First-principles data

hybrid DFT (HSE06) predicts that K4CaZnO4 [I222] has a formation enthalpy of -1.51 eV atom⁻¹.
r2SCAN+rVV10 predicts that Sn3TeSe5 [P31m] has an average volume per atom of 27.5 Å³/atom.
DFT (r2SCAN) gives Zr2Ni3Pt3 [P-6m2] an intrinsic resistivity at 300 K of 16.2 μΩ cm.
DFT (r2SCAN) predicts that Dy2OS2 [P21/c] has a mass density of 7.02 g/cm3 and a ΔE vs. competing phases of 9 meV atom⁻¹.
an optimally tuned hybrid with spin-orbit coupling gives HgTaF6 [C2/m] a computed bandgap of 7.52 eV.
Boltzmann equation in PET-MAD, on a structure that the potential relaxed and DFT didn't gives LaGeAsO6 [P312] (temperature: 300, grain: 20) a wave-like tunneling fraction of κ_L at room temperature from the Boltzmann transport equation with a machine learning potential of 3 %, a MLIP-BTE ratio of four-phonon to total scattering for heat-conducting modes at room temperature of 3 %, a MLIP-BTE mean free path Λ_50 at 50% thermal conductivity accumulation at room temperature of 18.4 nm and a direction-averaged κ_L for 20 nm grains at room temperature from the phonon BTE with an MLIP of 4.52 W/(m K).
PBEsol, from the optical spectrum predicts that Nb9C8 [P-31m] (wavelength: 633, thickness: 10) has a conduction-electron plasma energy of 3.57 eV.
DFT (r2SCAN) predicts that LuBi2O4I [P4/mmm] has an ε_static (polaron model input) of 24.3.
optB86b-vdW predicts that nitrosonium hexafluorophosphate [R3] has an average volume per atom of 12.0 Å³/atom.
phonons alone in r2SCAN, at 300 K predicts that Ta2ReTc [Fm-3m] has an electron MFP at room temperature of 48.8 nm.
r2SCAN+rVV10 predicts that BeCdSi2As4 [Pc] has a mass density of 4.68 g/cm3, a ΔE vs. competing phases of 34 meV atom⁻¹ and an E_coh per atom of 3.59 eV atom⁻¹.
DFT (r2SCAN) gives NbRu3H [Pm-3m] a formation enthalpy of -0.17 eV atom⁻¹.
rev-vdW-DF2 predicts that ZrSiPo [P4/nmm] has a formation enthalpy of -0.65 eV atom⁻¹.
r2SCAN+rVV10 with independent particles and HSE06's gap, at 589 nm predicts that InSn2Br5 [I4/mcm] has a birefringence Δn at 589 nm for a photon energy below the direct gap of 0.137 and an index of refraction at λ = 589 nm (if hν is below the direct bandgap) of 2.65.
DFT (PBEsol) gives Cs3Ag3As2 [R-3m] a magnetic moment per atom of 0.00 μB/atom.
a calculation of effective masses (r2SCAN on HSE06's structure, without spin-orbit coupling) predicts that MgZnSn2O6 [R3] has a depth of the highest opposite-spin valence state below the valence band maximum of 0.00 eV.
r2SCAN+rVV10 predicts that CsAuSe3 [C2/c] has an average volume per atom of 31.1 Å³/atom. Measurements on it find a volume of 31.67 Å³/atom (diffraction).
HSE06+D3 predicts that LiCd2BrCl4 [R3m] (remark: without LO-TO splitting) has a highest-frequency Γ mode without LO–TO splitting of 453 cm^-1.
PBEsol, for the best-conducting or the mean polarisation gives MgCuAl [F-43m] (wavelength: 250, thickness: 10) a lowest plasmon energy ħω_p (highest-conductivity or averaged polarization) of 2.27 eV.
DFT (r2SCAN) gives CaHg2F4 [I4/mmm] an average volume per atom of 18.7 Å³/atom.
r2SCAN+rVV10 predicts that thorium nitride iodide [P4/nmm] has a magnetic moment per atom of 0.00 μB/atom.
an optimally tuned hybrid with spin-orbit coupling predicts that AlGeSe [R-3m] has a computed bandgap of 1.52 eV.
DFT (r2SCAN) predicts that tin(II) telluride [R-3m] has an average volume per atom of 35.7 Å³/atom. Experimentally, SnTe (Fm-3m) has a volume of 31.11 Å³/atom (diffraction).
hybrid DFT (HSE06) predicts that GaBAs2 [I-42d] has a computed bandgap of 1.50 eV.